DFT results

At the r²SCAN+rVV10 level, orthorhombic C4H3BF2LiNO4 in Pnma shows a bulk over shear modulus of 2.40, a longitudinal sound speed of 3.85 km/s, a transverse sound speed of 1.99 km/s, a mean sound speed of 2.23 km/s, a Debye temperature of 299 K and a minimum lattice thermal conductivity of 0.89 W/(m K). At the r²SCAN level, BaSr3Pd8 in R3m (remark: metallic, and in good metals electrons carry most of the heat) shows a bulk over shear modulus of 2.69, a longitudinal sound speed of 3.95 km/s, a transverse sound speed of 1.97 km/s, a mean sound speed of 2.21 km/s, a Debye temperature of 240 K and a minimum lattice thermal conductivity of 0.59 W/(m K). According to r²SCAN, NdCu4Al8 in I4/mmm (remark: metallic, and in good metals electrons carry most of the heat) has a bulk over shear modulus of 1.54, a longitudinal sound speed of 6.36 km/s, a transverse sound speed of 3.75 km/s, a mean sound speed of 4.16 km/s, a Debye temperature of 499 K and a minimum lattice thermal conductivity of 1.3 W/(m K). According to r²SCAN, tetragonal FeCaAsF has a bulk over shear modulus of 1.71, a longitudinal sound speed of 5.17 km/s, a transverse sound speed of 2.96 km/s, a mean sound speed of 3.29 km/s, a Debye temperature of 385 K and a minimum lattice thermal conductivity of 0.95 W/(m K). According to r²SCAN+rVV10, C$_{8}$H$_{9}$NO$_{9}$Zn in P$\bar{1}$, No. 2 has a bulk over shear modulus of 2.12, a longitudinal sound speed of 4.61 km/s, a transverse sound speed of 2.48 km/s, a mean sound speed of 2.77 km/s, a Debye temperature of 394 K and a minimum lattice thermal conductivity of 1.2 W/(m K). According to r²SCAN, WCaBa$_{2}$N$_{4}$ in Fddd, No. 70 has a bulk over shear modulus of 2.02, a longitudinal sound speed of 4.69 km/s, a transverse sound speed of 2.56 km/s, a mean sound speed of 2.85 km/s, a Debye temperature of 323 K and a minimum lattice thermal conductivity of 0.79 W/(m K). According to r²SCAN, MgZn2-type Os$_{2}$Gd (remark: metallic, and in good metals electrons carry most of the heat) has a bulk over shear modulus of 4.34, a longitudinal sound speed of 4.14 km/s, a transverse sound speed of 1.74 km/s, a mean sound speed of 1.97 km/s, a Debye temperature of 223 K and a minimum lattice thermal conductivity of 0.62 W/(m K). At the r²SCAN level, EuBi2O4Br in P4/mmm shows a bulk over shear modulus of 1.83, a longitudinal sound speed of 3.85 km/s, a transverse sound speed of 2.16 km/s, a mean sound speed of 2.41 km/s, a Debye temperature of 275 K and a minimum lattice thermal conductivity of 0.67 W/(m K). According to r²SCAN, B33 NiTi in Cmcm, No. 63 (remark: metallic, and in good metals electrons carry most of the heat) has a bulk over shear modulus of 3.74, a longitudinal sound speed of 5.90 km/s, a transverse sound speed of 2.62 km/s, a mean sound speed of 2.95 km/s, a Debye temperature of 369 K and a minimum lattice thermal conductivity of 1.1 W/(m K). Experimentally, NiTi (P21/m) has a Debye temperature of 356.5 K (polycrystal, calorimetric, relaxation calorimetry). At the r²SCAN level, AgVSb in P4/nmm, No. 129 (remark: metallic, and in good metals electrons carry most of the heat) shows a bulk over shear modulus of 2.92, a longitudinal sound speed of 3.76 km/s, a transverse sound speed of 1.82 km/s, a mean sound speed of 2.05 km/s, a Debye temperature of 223 K and a minimum lattice thermal conductivity of 0.55 W/(m K). According to r²SCAN, Ca6ZnGa5 in Cmmm (remark: metallic, and in good metals electrons carry most of the heat) has a bulk over shear modulus of 1.40, a longitudinal sound speed of 4.66 km/s, a transverse sound speed of 2.82 km/s, a mean sound speed of 3.11 km/s, a Debye temperature of 320 K and a minimum lattice thermal conductivity of 0.68 W/(m K). At the r²SCAN level, SrPdZn3 in Cmcm (remark: metallic, and in good metals electrons carry most of the heat) shows a bulk over shear modulus of 3.69, a longitudinal sound speed of 3.63 km/s, a transverse sound speed of 1.62 km/s, a mean sound speed of 1.83 km/s, a Debye temperature of 200 K and a minimum lattice thermal conductivity of 0.52 W/(m K). At the r²SCAN+rVV10 level, Se2S in P1 shows a bulk over shear modulus of 2.41, a longitudinal sound speed of 2.22 km/s, a transverse sound speed of 1.15 km/s, a mean sound speed of 1.29 km/s, a Debye temperature of 124 K and a minimum lattice thermal conductivity of 0.26 W/(m K). According to r²SCAN, CaCoZn in Cm (remark: metallic, and in good metals electrons carry most of the heat) has a bulk over shear modulus of 1.91, a longitudinal sound speed of 4.61 km/s, a transverse sound speed of 2.56 km/s, a mean sound speed of 2.85 km/s, a Debye temperature of 319 K and a minimum lattice thermal conductivity of 0.77 W/(m K). At the r²SCAN level, ZnCu$_{3}$Pt$_{4}$ in I4/mmm, No. 139 (remark: metallic, and in good metals electrons carry most of the heat) shows a bulk over shear modulus of 3.06, a longitudinal sound speed of 4.37 km/s, a transverse sound speed of 2.09 km/s, a mean sound speed of 2.35 km/s, a Debye temperature of 292 K and a minimum lattice thermal conductivity of 0.83 W/(m K). At the r²SCAN level, MnPrSi in P4/nmm, No. 129 (remark: metallic, and in good metals electrons carry most of the heat) shows a bulk over shear modulus of 1.42, a longitudinal sound speed of 4.94 km/s, a transverse sound speed of 2.98 km/s, a mean sound speed of 3.29 km/s, a Debye temperature of 353 K and a minimum lattice thermal conductivity of 0.79 W/(m K). At the r²SCAN level, CaCu5-type Fe$_{5}$Th (remark: metallic, and in good metals electrons carry most of the heat) shows a bulk over shear modulus of 2.21, a longitudinal sound speed of 4.72 km/s, a transverse sound speed of 2.51 km/s, a mean sound speed of 2.80 km/s, a Debye temperature of 336 K and a minimum lattice thermal conductivity of 0.88 W/(m K). According to r²SCAN, Al$_{2}$Zr$_{4}$CN in P$\bar{3}$m1, No. 164 (remark: metallic, and in good metals electrons carry most of the heat) has a bulk over shear modulus of 1.42, a longitudinal sound speed of 7.03 km/s, a transverse sound speed of 4.23 km/s, a mean sound speed of 4.68 km/s, a Debye temperature of 543 K and a minimum lattice thermal conductivity of 1.3 W/(m K). At the r²SCAN+rVV10 level, 2H-WTe$_{2}$ in P6$_{3}$/mmc, No. 194 shows a bulk over shear modulus of 1.25, a longitudinal sound speed of 2.98 km/s, a transverse sound speed of 1.85 km/s, a mean sound speed of 2.04 km/s, a Debye temperature of 206 K and a minimum lattice thermal conductivity of 0.43 W/(m K). As measured, WTe2 (Pmn21) has a Debye temperature of 134 K (from the heat capacity). According to r²SCAN, Ga$_{2}$MgS$_{4}$ in I$\bar{4}$2m, No. 121 has a bulk over shear modulus of 2.00, a longitudinal sound speed of 5.00 km/s, a transverse sound speed of 2.74 km/s, a mean sound speed of 3.05 km/s, a Debye temperature of 325 K and a minimum lattice thermal conductivity of 0.74 W/(m K). At the r²SCAN level, MnMoP in Pnma, No. 62 (remark: metallic, and in good metals electrons carry most of the heat) shows a bulk over shear modulus of 1.87, a longitudinal sound speed of 6.58 km/s, a transverse sound speed of 3.68 km/s, a mean sound speed of 4.10 km/s, a Debye temperature of 523 K and a minimum lattice thermal conductivity of 1.4 W/(m K). At the r²SCAN level, KReO4 in I41/a shows a bulk over shear modulus of 1.85, a longitudinal sound speed of 3.04 km/s, a transverse sound speed of 1.70 km/s, a mean sound speed of 1.90 km/s, a Debye temperature of 220 K and a minimum lattice thermal conductivity of 0.54 W/(m K). At the r²SCAN level, YCu2In in P63/mmc (remark: metallic, and in good metals electrons carry most of the heat) shows a bulk over shear modulus of 2.19, a longitudinal sound speed of 4.47 km/s, a transverse sound speed of 2.38 km/s, a mean sound speed of 2.66 km/s, a Debye temperature of 299 K and a minimum lattice thermal conductivity of 0.73 W/(m K). According to r²SCAN, Zn4O(AsO4)2 in P21/c has a bulk over shear modulus of 2.66, a longitudinal sound speed of 5.59 km/s, a transverse sound speed of 2.80 km/s, a mean sound speed of 3.14 km/s, a Debye temperature of 409 K and a minimum lattice thermal conductivity of 1.2 W/(m K).